Calculated properties

cubic ordered AlSb$_{0.75}$As$_{0.25}$ [P$\bar{4}$3m, #215] / PET-OMat-S (machine-learned potential) / mean atomic volume: 28.5 Å³ per atom
triclinic K$_4$PbO$_4$ [P$\bar{1}$, #2], at 1 GPa / PBE / mean atomic volume: 21.6 Å³ per atom; vs lab value: K4PbO4 (P-1) at ambient pressure: volume = 20.79 Å³/atom (diffraction)
zinc-blende ZnSe / RPBE / mean atomic volume: 25.3 Å³ per atom; vs lab value: volume = 22.76 Å³/atom (diffraction)
rhombohedral TiGaO$_3$ [R3c, #161] / PBEsol / mean atomic volume: 10.2 Å³ per atom
hexagonal TaAl$_2$ [P6$_2$22, #180] / RPBE / mean atomic volume: 17.2 Å³ per atom
NiPdRh4S8 [F-43m], +2.4% biaxial strain in the (001) plane / PET-OMat-S (machine-learned potential) / mean atomic volume: 17.2 Å³ per atom
monoclinic GeSi$_6$C [Pm, #6], +2.4% uniaxial strain along [010] / MACE-MPA-0 (machine-learned potential) / mean atomic volume: 18.1 Å³ per atom
defect chalcopyrite CdGa$_2$Te$_4$ [I$\bar{4}$, #82] / PBE / mean atomic volume: 33.7 Å³ per atom; vs lab value: volume = 31.32 Å³/atom (diffraction)
rhombohedral Li$_2$NbSbO$_6$ [R3, #146], R3 order with 46% unlike pairs / LDA / mean atomic volume: 10.8 Å³ per atom
B1 PbSe / PET-MAD-S 1.6 (machine-learned potential) / mean atomic volume: 29.6 Å³ per atom; vs lab value: volume = 28.45 Å³/atom (120 K, diffraction)
hexagonal LaCl$_3$, -2.4% biaxial strain in the (0001) plane / PBE / mean atomic volume: 26.6 Å³ per atom
rhombohedral Al$_2$S$_3$ [R$\bar{3}$, #148] / PET-OMat-S (machine-learned potential) / mean atomic volume: 18.0 Å³ per atom
Ti3VO8 [Cm], -2% biaxial strain in the (001) plane / MACE-MPA-0+D3(BJ) (machine-learned potential) / mean atomic volume: 11.8 Å³ per atom
monoclinic ordered Ga$_{0.5}$Al$_{0.5}$Sb [Cm, #8], +0.8% biaxial strain in the (001) plane / LDA / mean atomic volume: 28.5 Å³ per atom
rock-salt SnSe [Fm$\bar{3}$m, #225], -1.2% biaxial strain in the (110) plane / PET-OMat-S (machine-learned potential) / mean atomic volume: 27.4 Å³ per atom; vs lab value: unstrained SnSe (Fm-3m): volume = 27.27 Å³/atom (diffraction)
rhombohedral PbSnSSe [R3m, #160] / PBE+SOC / mean atomic volume: 27.3 Å³ per atom
orthorhombic CoFe [Amm2, #38], -0.5% uniaxial strain along [001] / PBE / mean atomic volume: 11.4 Å³ per atom; vs lab value: unstrained CoFe (Pm-3m): volume = 11.66 Å³/atom (diffraction)
tetragonal ordered Hf$_{0.5}$Zr$_{0.5}$O$_2$ [P$\bar{4}$m2, #115] / revPBE / mean atomic volume: 11.7 Å³ per atom
hexagonal WS$_2$ [P6$_3$/mmc, #194], +1.2% biaxial strain in the (0001) plane / LDA / mean atomic volume: 17.3 Å³ per atom; vs lab value: unstrained WS2 (P63/mmc): volume = 17.68 Å³/atom (diffraction)
monoclinic Hf$_2$CN [C2, #5], +2.25% biaxial strain in the (001) plane / SCAN / mean atomic volume: 12.2 Å³ per atom
rhombohedral ordered Ge$_{0.7}$Si$_{0.3}$ [R3m, #160], at 2 GPa / PBE / mean atomic volume: 22.1 Å³ per atom
monoclinic Pb$_3$Cd$_2$Se$_5$ [C2/m, #12], +2% biaxial strain in the (001) plane / PBEsol / mean atomic volume: 26.5 Å³ per atom
orthorhombic ZnAsS [Pnma, #62] / LDA / mean atomic volume: 21.3 Å³ per atom
rhombohedral Ti$_2$NbVN$_4$ [R3m, #160], +3% biaxial strain in the (10-10) plane / PBEsol / mean atomic volume: 9.7 Å³ per atom